Calculated properties

PBEsol run on ScCd2BiO6 [R3], on the lattice of ScZn2BiO6 finished: lowest optical phonon at the zone centre (negative if imaginary) = 95.91 cm⁻¹, mean electronic relative permittivity = 5.306, long-wavelength refractive index (mean over directions) = 2.304, birefringence (extraordinary less ordinary index) = -0.038
LDA run on Fe3Cu [P63/mmc] finished: density of states within about 0.2 eV of the Fermi level = 1.592 states/eV per atom, spin polarisation near the Fermi level = -14.28 %, largest spin moment on one atom = 2.123 μB
LDA run on Al4Ga3Sr2Si [P-4m2] finished: density of states within about 0.2 eV of the Fermi level = 0.249 states/eV per atom
PBEsol run on Ag3AuTeSe [R3] finished: lowest optical phonon at the zone centre (negative if imaginary) = 49.55 cm⁻¹
PET-OMat-S (machine-learned potential) run on thallium hexafluoroantimonate (TlSbF6) [R-3m], +4.5% shear strain between [1-100] and [11-20] finished: energy relative to the unstrained cell = -0.547 meV/atom, shear stress = 0.195 GPa
HSE06 run on Mn3HgTe4 [P1], -1.5% uniaxial strain along [010] finished: calculated band gap = 1.95 eV
PBEsol+DMFT run on Ti2Zr3Mg [P4/mmm] finished: largest lasting moment of a d shell in the paramagnet = 0.165 μB, largest instantaneous moment of a d shell = 1.643 μB, mass enhancement of the quasiparticles = 1.087
r2SCAN run on ZnMg4S2SeTe2 [Cm] finished: density = 3.510 g/cm³, mean distance to the nearest neighbour = 2.502 Å, lattice constant a = 14.13 Å, lattice constant b = 4.215 Å, lattice constant c = 10.36 Å, β of the conventional cell = 120.6 °
PBEsol run on ordered Cd0.5Hg0.5S [R3m] (remark: without LO-TO splitting) finished: highest zone-center phonon = 291 cm⁻¹
OFR2 run on ordered In0.2Al0.8P [R3m], at 3 GPa finished: volume = 20.6 Å³ per atom
LDA run on tungsten dinitride (WN2) [Fd-3m] finished: lowest optical phonon at the zone centre (negative if imaginary) = 75.62 cm⁻¹
LDA run on potassium tribromide (KBr3) [P-1] finished: volume = 33.2 Å³ per atom
MACE-MPA-0+D3(BJ) (machine-learned potential) run on Rb4I3BrF4 [Amm2], +0.5% uniaxial strain along [001] finished: volume = 29.2 Å³ per atom
HISS+SOC run on ordered Mg0.5Zn1.5Cu [P6/mmm] finished: volume = 15.3 Å³ per atom
SCAN run on Zn2SrGeP [I4mm] (remark: doubtful: it includes the strain energy of another functional's geometry) finished: formation energy = -0.48 eV per atom
MACE-MPA-0 (machine-learned potential) run on CaBiSbTiO6 [R3] (remark: doubtful: the cell is unstable against strain in DFT) finished: shear modulus (Hill average) = 17.27 GPa, Young's modulus (Hill average) = 46.32 GPa, elastic constant C11 = 119.2 GPa, elastic constant C12 = 84.65 GPa, elastic constant C13 = 8.73 GPa, elastic constant C33 = 58.72 GPa
r2SCAN run on AgNiTi4 [P4/mmm] finished: density of states within about 0.4 eV of the Fermi level = 0.708 states/eV per atom, highest zone-centre vibration of the computed cell = 315.7 cm⁻¹
HSE06 run on LT-zirconium molybdate, -1.6% biaxial strain in the (001) plane finished: calculated smallest direct gap = 4.778 eV
PET-OMat-S (machine-learned potential) run on Co2BaC2 [I4/mmm] finished: bulk modulus = 117 GPa
PBEsol run on NbZrSb [I4/mmm], -1% biaxial strain in the (100) plane finished: volume = 20.5 Å³ per atom
BEEF-vdW run on TaRu2Si [P4/mmm], on the lattice of WRu2Si finished: calculated band gap = 0.00 eV
r2SCAN+D3(BJ)-ATM run on ordered AlAs0.8Sb0.2 [Imm2] finished: hole mass (harmonic mean over directions) = 0.342 m_e
PET-MAD-S 1.6 (machine-learned potential) run on SrLa2Hg3 [P4/mmm], +1.5% shear strain between [100] and [001] finished: energy relative to the unstrained cell = 0.540 meV/atom, shear stress = 0.348 GPa
PBEsol run on diindium tritelluride (In2Te3) [P21/m] finished: formation energy = -0.25 eV per atom; vs lab value: In2Te3 (F-43m): formation enthalpy = -191.7 kJ/mol, or -0.3974 eV/atom
r2SCAN run on B2 MnPd [Pm-3m], -2% biaxial strain in the (110) plane (remark: not the ground state; doubtful) finished: mean Fermi velocity = 6.009 10⁵ m/s, energy relative to the unstrained cell = 5.866 meV/atom
optB88-vdW run on LaRhBiO6 [P312] finished: magnetic moment = 0.11 μB per atom
SG4 run on Zn3Hg2Pt [P4/mmm] finished: lowest optical phonon at the zone centre (negative if imaginary) = 26.81 cm⁻¹
PBEsol run on AlWV [Cmcm] finished: lowest optical phonon at the zone centre (negative if imaginary) = 69.32 cm⁻¹, electron-phonon coupling constant λ = 0.266, electrons' mean free path at 300 K = 9.933 nm
PBEsol run on ZnMg5SSe2Te3 [Pm] finished: static dielectric constant = 8.5
LDA run on Ba2IrCu [Amm2] finished: volume = 26.6 Å³ per atom
rVV10 run on Ga3Tl3SeS2Te3 [P1] finished: calculated band gap = 0.26 eV
r2SCAN run on rutile SnO2 [P42/mnm], -3% uniaxial strain along [110] finished: volume = 11.9 Å³ per atom; vs lab value: unstrained SnO2 (P42/mnm): volume = 11.92 Å³/atom (diffraction)